{"compound": "rhombohedral Ba3Pt3Sr (0001)", "space_group": "R-3, #148", "system": "t_film = 12.0 Å", "method": "HSE06 hybrid DFT", "DOS within ~0.2 eV of EF [states/eV per atom]": 0.425}
{"compound": "tetragonal AlLiS2", "space_group": "I-42d, #122", "method": "revTPSS", "electron effective mass [m0]": 0.42}
{"compound": "trigonal Ba5O14V5", "space_group": "P-3m1, #164", "system": "Lu replacing Ba (Lu_Ba) (9-fold site), 1 out of 5", "method": "BLYP", "DOS within ~0.4 eV of EF [states/eV per atom]": 0.369, "spin polarization near EF [%]": 53.69, "net spin magnetic moment per cell [Bohr magnetons]": 5.845, "highest spin magnetic moment among all atomic sites [Bohr magnetons]": 2.059}
{"compound": "orthorhombic C3GeSi4", "space_group": "Amm2, #38", "system": "Sb replacing Ge (Sb_Ge), 1 out of 4", "method": "r2SCAN meta-GGA", "remark": "doubtful", "substitution energy [eV]": 2.1}
{"compound": "tetragonal PdTa5", "space_group": "P4/mmm, #123", "method": "DFT (PBEsol)", "DOS within ~0.2 eV of EF [states/eV per atom]": 0.965, "arithmetic mean of the Voigt and Reuss shear moduli [GPa]": 60.11, "E_Hill [GPa]": 164.9, "elastic constant C11 [GPa]": 276.6, "elastic constant C12 [GPa]": 206.3, "elastic constant C13 [GPa]": 170.5}
{"compound": "trigonal HfMo3Se2Te6", "space_group": "P3m1, #156", "system": "Bi replacing Te (Bi_Te) (site 5 of 6), 1 out of 24", "method": "r2SCAN meta-GGA", "remark": "doubtful: it includes the strain energy of another functional's geometry", "substitution energy [eV]": 1.6}
{"compound": "orthorhombic ordered Ta1.5Nb0.5WRu", "space_group": "Pmm2, #25", "system": "neutral vacant Ta site (Va_Ta) (site 2 of 3), 32-atom cell, chemical potentials of the pure elements", "method": "optB88-vdW", "remark": "doubtful: it includes the strain energy of another functional's geometry", "formation enthalpy [eV]": 3.8}
{"compound": "hexagonal B4HfIr3", "space_group": "P6_3/m, #176", "system": "neutral Hf antisite on the Ir site (Hf_Ir), 32-atom cell, chemical potentials of the pure elements", "method": "DFT (PBEsol)", "formation enthalpy [eV]": 0.5}
{"compound": "orthorhombic GaInNSb", "space_group": "Pmn2_1, #31", "method": "HSE06 hybrid DFT", "DOS within ~0.2 eV of EF [states/eV per atom]": 0.107}
{"compound": "Cu2Hf3Rh", "system": "thin film exposing the (110) face, thickness ≈ 9 Å, indexed as {110} in the underlying cubic cell, Au substituted for the outermost Cu", "method": "DFT (PBEsol)", "mean NN distance [Å]": 2.731, "thickness excluding van der Waals radii [Å]": 7.230, "first-neighbor distance from a substitutional site to the film's host atoms [Å]": 2.751}
{"compound": "chalcopyrite-type GeP2Zn", "system": "Mg replacing Zn (Mg_Zn), 1 out of 8", "method": "HSE06 hybrid DFT", "computed width of the largest electronic gap close to EF [eV]": 1.965, "computed energy gap between occupied and unoccupied states [eV]": 1.965, "lab value": "undoped GeP2Zn (I-42d): band gap 2.0 eV (single crystal, absorption edge and electroreflectance)"}
{"compound": "trigonal NaRhS2 (10-10)", "space_group": "P-3m1, #164", "system": "t_film = 9.3 Å", "method": "rev-vdW-DF2", "IP [eV]": 4.9}
{"compound": "Ta5CdSe12", "space_group": "P31m", "system": "far pair", "method": "r²SCAN+D3(BJ)", "remark": "doubtful: it includes the strain energy of another functional's geometry", "E_int of the pair (< 0 for attraction) [eV]": -0.231}
{"compound": "tetragonal Br2Ca3ClP", "space_group": "P4/mmm, #123", "method": "PET-OMAD-S (machine-learned potential)", "cell volume per atom [Å³/atom]": 27}
{"compound": "monoclinic ordered Ba0.25Ca0.75ZnSn", "space_group": "C2/m, #12", "method": "r2SCAN meta-GGA", "computed bandgap energy [eV]": 0.0}
{"compound": "Sc3Cu2Zn3", "space_group": "P-62m", "system": "Hg substituting for Zn, 1 in 9", "method": "r²SCAN+SOC", "substitution energy [eV]": -0.4}
{"compound": "CaZnGa3", "system": "(100) film, about 8 Å thick, with Sr for the outermost Ca", "method": "HSE06 hybrid DFT", "remark": "doubtful", "DOS within ~0.2 eV of EF [states/eV per atom]": 0.377}
{"compound": "AtLaO", "system": "neutral vacant At site (Va_At) in a sheet, 24-atom supercell", "method": "DFT (PBEsol)", "net spin magnetic moment per cell [Bohr magnetons]": 1, "highest spin magnetic moment among all atomic sites [Bohr magnetons]": 0.054}
{"compound": "tetragonal HfMgSb (001)", "space_group": "P4/nmm, #129", "system": "t_film = 22.0 Å", "method": "DFT-LDA", "DOS within ~0.2 eV of EF [states/eV per atom]": 0.305}
{"compound": "trigonal ordered Sc0.375In0.25Al0.375N", "space_group": "P3m1, #156", "system": "Lu replacing Sc (Lu_Sc) (site 2 of 3), Lu doping level: 16.7%", "method": "DFT-LDA", "computed width of the largest electronic gap close to EF [eV]": 1.293, "computed energy gap between occupied and unoccupied states [eV]": 1.293}
{"compound": "monoclinic Ag5Pt7", "space_group": "P2/m, #10", "system": "neutral Ag antisite on the Pt site (Ag_Pt) (next to 5 Ag and 7 Pt), 24-atom supercell", "method": "HSE06 hybrid DFT", "DOS within ~0.4 eV of EF [states/eV per atom]": 0.518}
{"compound": "cubic Co4CuSe8 (001)", "space_group": "F-43m, #216", "system": "t_film = 4.9 Å", "method": "HSE06 hybrid DFT", "DOS within ~0.2 eV of EF [states/eV per atom]": 0.411}
{"compound": "rhombohedral AsCTi2 (11-20)", "space_group": "R-3m, #166", "system": "t_film = 6.3 Å", "method": "r2SCAN meta-GGA", "mean NN distance [Å]": 2.174, "slab thickness d between the centres of the outermost atoms [Å]": 5.630, "min. internuclear distance [Å]": 2.013}
{"compound": "tetragonal Ca9In4 (101)", "space_group": "I4/m, #87", "system": "t_film = 9.8 Å", "method": "DFT (PBEsol)", "DOS within ~0.2 eV of EF [states/eV per atom]": 0.760}